Simulation summary

At the HSE06@PBE level, β-trilithium nitride (P6₃/mmc, #194) shows a computed band gap of 2.3 eV. Experiment gives Li3N (hexagonal alpha-Li3N, P6/mmm) a band gap of 2.18 eV (single crystal, optical measurement).
At the GW (G0W0 from LDA) level, MoSeTe (P63mc) (at 4 GPa) (remark: doubtful) shows a computed smallest direct gap of 1.667 eV.
According to AM05, ordered In₀.₅Ga₀.₅P₀.₅As₀.₅ (Pmm2, #25) has a volume of 24 Å³/atom.
According to LDA, Fe3CoMnNi (P4mm) (+3.6% shear strain between [001] and [110]) has a mean distance to the nearest neighbour of 2.364 Å, a shortest distance from Ni to its first shell of neighbours of 2.394 Å and a longest distance from Ni to its first shell of neighbours of 2.505 Å.
At the PBE level, Cd₂MgWO₆ (I4/m, #87) shows an electron effective mass of 0.32 m_e.
At the PET-OMat-S+D3(BJ) (machine-learned potential) level, BiSbSe3 (R3m) shows a bulk modulus of 39 GPa.
At the MS2 level, Nb₂ZrPdSi₄ (Pm, #6) shows a density of states within about 0.2 eV of the Fermi level of 0.516 states/eV per atom.
At the r²SCAN level, Mg₂FeB₆ (C2/m, #12) shows a magnetic moment of 0.3 μB/atom.
According to PBEsol, Li₂Ag (P6/mmm, #191) has a volume of 16 Å³/atom.
According to HSE06, titanium(IV) oxide (TiO₂) (Fd3̄m, #227) has a computed smallest direct gap of 5.033 eV. Experimentally, TiO2 (anatase, I41/amd) has a smallest direct gap of 3.5 eV.
At the LDA level, Li5AuCl6 (C2/m) (on the lattice of Li5AgCl6) shows an electron effective mass of 0.75 m_e.
According to Tersoff (force field), Ge₅Si (Imm2, #44) (+1.5% biaxial strain in the (001) plane, other dimensions held) has a lowest optical phonon at the zone centre (negative if imaginary) of 132.2 cm⁻¹.